We ran LDA on triclinic C<sub>4</sub>H<sub>8</sub>N<sub>2</sub>O<sub>2</sub>Se (P-1, no. 2) (+3% uniaxial strain along [010], other dimensions held) and found that its calculated band gap is 2.44 eV.
We ran HSE12 on tetragonal VPd<sub>5</sub>As (P4/mmm, no. 123) (remark: doubtful: the cell isn't fully relaxed) and found that its calculated band gap is 0.00 eV.
When MnSn2O2Cl2 (C2/m) (spins parallel) is calculated with r²SCAN+rVV10, the magnetic moment is 0.71 μB/atom.
We ran HSE06 on hexagonal Zr<sub>2</sub>Te (P6<sub>3</sub>/mmc, no. 194) (on the lattice of Ti2Te) and found that its density of states within about 0.2 eV of the Fermi level is 0.260 states/eV per atom, its shear modulus (Hill average) is 65.03 GPa, its Young's modulus (Hill average) is 176.6 GPa, its elastic constant C11 is 239.9 GPa, its elastic constant C12 is 165.3 GPa and its elastic constant C13 is 182.4 GPa.
We ran r²SCAN+rVV10 on SnO (I4/m) (+2.4% biaxial strain in the (100) plane, other dimensions held) and found that its electron effective mass is 1.00 m_e.
We ran WC on trigonal Sr<sub>2</sub>MgH<sub>6</sub> (P-3m1, no. 164) (remark: doubtful) and found that its electron effective mass is 0.40 m_e.
When trigonal Co<sub>2</sub>AgAl<sub>3</sub> (P3m1, no. 156) is calculated with SevenNet-0 (machine-learned potential), the bulk modulus is 125 GPa.
We ran r2SCAN on Ba4Ag8SnBiAs6 (I-42m) and found that its lattice constant a is 6.538 Å, its lattice constant c is 22.93 Å, its density is 7.417 g/cm³ and its mean distance to the nearest neighbour is 2.850 Å.
As measured, UO2Cl2 (Pnma) has a formation enthalpy of -1243.9 kJ/mol (298.15 K). We ran rVV10 on UO2Cl2 (R-3m) and found that its formation energy is -2.52 eV/atom.
When Gd4BiSbC4 (P4/mmm) is calculated with PBEsol, the density of states within about 0.2 eV of the Fermi level is 0.365 states/eV per atom, the spin polarisation near the Fermi level is -5.81 % and the largest spin moment on one atom is 6.831 μB.
We ran SevenNet-l3i5 (machine-learned potential) on orthorhombic NaSr<sub>2</sub>Ca<sub>2</sub>B<sub>3</sub>N<sub>6</sub> (Fmmm, no. 69) and found that its bulk modulus is 73 GPa.
When AgSc4AlSe8 (P-42m) is calculated with MACE-MPA-0+D3(BJ) (machine-learned potential) (remark: without LO-TO splitting), the highest zone-center phonon is 313 cm-1.
We ran r2SCAN on orthorhombic Sc<sub>3</sub>Ga<sub>2</sub>Al<sub>3</sub>P<sub>8</sub> (Cmm2, no. 35) (+1.6% biaxial strain in the (001) plane) and found that its lattice constant a is 8.040 Å, its lattice constant b is 8.044 Å, its lattice constant c is 11.27 Å, its density is 2.748 g/cm³, its mean distance to the nearest neighbour is 2.422 Å and its shortest distance from Al to its first shell of neighbours is 2.389 Å.
We ran LDA on BeZnPb2As4 (I-42m) and found that its density of states within about 0.2 eV of the Fermi level is 0.086 states/eV per atom.
When monoclinic Ca<sub>2</sub>Ag<sub>2</sub>GaSn<sub>3</sub> (Cm, no. 8) (at 0.5 GPa) is calculated with SOGGA, the density of states within about 0.2 eV of the Fermi level is 0.376 states/eV per atom.
We ran HISS on orthorhombic Pt<sub>2</sub>Fe<sub>5</sub>Pd (Imm2, no. 44) and found that its calculated band gap is 0.00 eV.
When CaSn2Cu3O6 (P4mm) is calculated with rev-vdW-DF2, the volume is 15.1 Å³/atom.
When rhombohedral HfSn<sub>3</sub>S<sub>7</sub>Se (R3m, no. 160) (-2.4% biaxial strain in the (0001) plane) is calculated with M06-2X, the calculated band gap is 3.83 eV.
Experiment gives TeSeO4 (P1) a volume of 15.14 Å³/atom (diffraction). We ran MACE-MPA-0+D3(BJ) (machine-learned potential) on orthorhombic TeSeO<sub>4</sub> (Pmm2, no. 25) and found that its volume is 15.9 Å³/atom.
We ran SevenNet-0 (machine-learned potential) on orthorhombic BaPdS<sub>2</sub> (Cmcm, no. 63) (-2% biaxial strain in the (001) plane) and found that its volume is 25.3 Å³/atom.
We ran EAM (force field) on NiAl3 (Pmmm) and found that its volume is 13.9 Å³/atom.
We ran SG4 on orthorhombic LaSc<sub>2</sub>Si<sub>4</sub> (Immm, no. 71) (-1% biaxial strain in the (001) plane) and found that its density of states within about 0.2 eV of the Fermi level is 0.423 states/eV per atom, its energy relative to the unstrained cell is 2.925 meV/atom and its mean in-plane stress, positive in tension is -2.433 GPa.
When tetragonal VFe (P4/nmm, no. 129) is calculated with r2SCAN (remark: doubtful), the density is 7.159 g/cm³, the mean distance to the nearest neighbour is 2.501 Å, the lattice constant a is 2.920 Å, the lattice constant c is 5.810 Å and the mean distance from the Fe site to its 14 nearest neighbours is 2.680 Å.
We ran AM05 on CsRbH2 (P4/mmm) (remark: without LO-TO splitting) and found that its highest zone-center phonon is 693 cm-1.
Experimentally, PbO (P4/nmm) has a = 3.97 Å (tP4) and a density of 9350 kg/m³ (red, 298 K). When tetragonal lead(II) oxide (PbO) (P4/nmm, no. 129) is calculated with r²SCAN+rVV10, the lattice constant a is 3.483 Å, the lattice constant c is 6.078 Å, the density is 10.05 g/cm³ and the mean distance to the nearest neighbour is 2.223 Å.
In experiments on unstrained S (orthorhombic, Fddd), the band gap is 2.6 eV. We ran GLLB-SC on S (P3221) (+0.5% uniaxial strain along [0001]) and found that its calculated band gap is 3.67 eV.
We ran PBEsol on rhombohedral RuCo<sub>2</sub>Ni<sub>2</sub>Si<sub>10</sub> (R3m, no. 160) (at 3 GPa) and found that its calculated band gap is 0.00 eV.
We ran MS1 on triclinic C<sub>18</sub>H<sub>4</sub>F<sub>4</sub>N<sub>4</sub>O<sub>4</sub> (P-1, no. 2) (remark: doubtful) and found that its electron effective mass is 4.41 m_e.
When trigonal InGeTe<sub>3</sub> (P-31m, no. 162) (+1% biaxial strain in the (0001) plane, other dimensions held) is calculated with HSE06, the calculated band gap is 0.84 eV.
We ran rev-vdW-DF2 on trigonal ordered Hf<sub>0.8</sub>Zr<sub>0.2</sub>S<sub>1.2</sub>Se<sub>0.8</sub> (P3m1, no. 156) (at 0.5 GPa) and found that its electron effective mass is 0.53 m_e.
We ran HSE06 on tetragonal NbRuCu (I4mm, no. 107) and found that its density of states within about 0.2 eV of the Fermi level is 0.278 states/eV per atom and its mean Fermi velocity is 3.273 10⁵ m/s.
We ran MACE-MPA-0 (machine-learned potential) on tetragonal Sr<sub>2</sub>Cu<sub>2</sub>HgO<sub>2</sub>Se<sub>2</sub> (I4/mmm, no. 139) (remark: without LO-TO splitting) and found that its highest zone-center phonon is 566 cm-1.